Computed values

[r2SCAN] MgTa2O6 (P42/mnm), +0.8% uniaxial strain along [110]: volume = 11.5 Å³/atom; vs measured: unstrained MgTa2O6 (P42/mnm): volume 11.38 Å³/atom (diffraction)
[PET-OMAD-S+D3(BJ) (machine-learned potential)] rubidium potassium silver antimonide Rb3K2AgSb2 (R-3m): bulk modulus = 18 GPa
[r²SCAN+D3(BJ)] ilmenite-type CdSnO3 (remark: without LO-TO splitting): ω_max(Γ) = 630 cm^-1
[SG4] La3O4Br (P4/mmm): electron effective mass = 0.49 m₀
[HSE06] Zr4NiCu intermetallic (P4/mmm): volume = 19.0 Å³/atom
[HISS] strontium aluminum silicide SrAl3Si (I4mm): theoretical band gap = 0.00 eV
[r2SCAN] cesium rubidium oxide CsRb3O4 (C2): electron effective mass = 1.11 m₀
[SevenNet-l3i5 (machine-learned potential)] lanthanum tin germanide La2SnGe (Pm): volume = 29.7 Å³/atom
[HSEsol] sodium lithium selenide NaLi2Se9 (Imm2): average DOS within approximately ±0.4 eV of the Fermi level = 0.216 states/eV per atom
[GW (G₀W₀@HSE06)] sodium thallium calcium sulfide NaTlCaS2 (C2/m): theoretical band gap = 3.17 eV
[AM05] manganese chromium sulfide MnCr2S4 (P-1): largest local magnetic moment (spin contribution) = 3.696 Bohr magnetons; vs measured: MnCr2S4 (Fd-3m): ordered moment 4.7 μB (for Mn, at 4.2 K, by neutron diffraction)
[r2SCAN] CoRuAu2 intermetallic (I-4m2) (remark: without LO-TO splitting): ω_max(Γ) = 187 cm^-1
[PBEsol] Ti3VC2As2 (P3m1): lowest zone-center optical phonon frequency (negative if imaginary) = 126.0 cm^-1, basal-plane ρ_e-ph at room temperature = 46.16 micro-ohm cm, phonon-limited resistivity along the c axis at room temperature = 43.23 micro-ohm cm, λ_e-ph = 0.476, electronic mean free path at room temperature = 3.913 nm
[r2SCAN] barium tungsten sulfide BaWS4 (I4_1/amd): theoretical minimum direct band gap = 1.766 eV
[LDA] lanthanum titanium telluride La2TiTe (R-3m), keeping the La2IrTe lattice: magnetic moment per atom = 0.39 μB per atom
[PBEsol] tungsten aluminum oxide WAlO4 (C2/m) (remark: without LO-TO splitting): ω_max(Γ) = 874 cm^-1